{"formula": "TcOsAl₂", "sg": "P4/mmm", "xc": "r²SCAN", "E_form [eV atom⁻¹]": -0.5}
{"formula": "KTiPSe5", "sg": "C2/m", "xc": "r²SCAN+rVV10", "average volume per atom [Å^3/atom]": 28}
{"formula": "Mg₂MnAs₂", "sg": "P3̄m1", "xc": "r²SCAN+rVV10", "net magnetization [μB per atom]": 0.0}
{"formula": "CaNiAl2", "sg": "Cmcm", "case": "wavelength: 633, thickness: 10", "xc": "PBEsol", "color coordinate b*": -4, "CIELAB chroma": 4, "solar absorptance of a flat surface [%]": 39, "visible light transmission (VLT) at 10 nm film thickness [%]": 28, "width of the energy window where the principal components of Re ε differ in sign [eV]": 0.00, "polarization contrast in reflectance at 633 nm [points]": 9}
{"formula": "AuGa₂", "sg": "Fm3̄m", "xc": "r²SCAN", "average volume per atom [Å^3/atom]": 19, "measured": "volume 18.57 Å³/atom (diffraction)"}
{"formula": "LiICl4", "sg": "P-1", "xc": "HSE06", "calculated direct gap Eg^dir [eV]": 2.91}
{"formula": "ErGa₂", "sg": "Imma", "xc": "a learned potential, at 300 K with vibrations, on a structure that the potential relaxed and DFT didn't", "V(300 K) from an ML potential including phonons [Å^3/atom]": 19.76, "measured": "ErGa2 (P6/mmm): volume 20.26 Å³/atom (diffraction)"}
{"formula": "rhombohedral BiAlO₃", "xc": "r²SCAN", "hydrostatic piezoelectric coefficient dh [pC/N]": 26.9, "lowest eigenvalue of the piezoelectric strain tensor d_3jk (field along polar axis 3) [pC/N]": 4.6, "largest shear piezoelectric strain constant [pC/N]": 137.9, "largest squared coupling factor of the thickness-shear mode [%]": 48.4}
{"formula": "CoSeBr", "sg": "Pmmn", "xc": "r²SCAN+rVV10", "width of the energy window where the principal components of Re ε differ in sign [eV]": 0.00, "CIELAB chroma": 1, "color coordinate L*": 67, "CIE a*": 1, "color coordinate b*": 0.00, "minimum plasma frequency over polarization directions [eV]": 0.43}
{"formula": "Sc₅S₄", "sg": "P3̄m1", "xc": "PBEsol with the coupling to phonons", "Sommerfeld coefficient [mJ/(mol K²)]": 26.64}
{"formula": "FeAu3", "sg": "P4/mmm", "xc": "r²SCAN", "largest atomic magnetic moment [μ_B]": 3.26, "magnetization [T]": 0.00, "Fermi-level spin polarization magnitude [%]": 0.0, "magnetic energy difference ΔE = E_other − EFM (lowest-energy other order) [meV per magnetic atom]": -67, "measured": "FeAu3 (alloy, Fm-3m): ordered moment 3 μB (for Fe, SQUID magnetometry), saturation moment per atom 0.725 μB"}
{"formula": "TlGa(SO₄)₂", "sg": "P3̄", "xc": "r²SCAN", "net magnetization [μB per atom]": 0.0}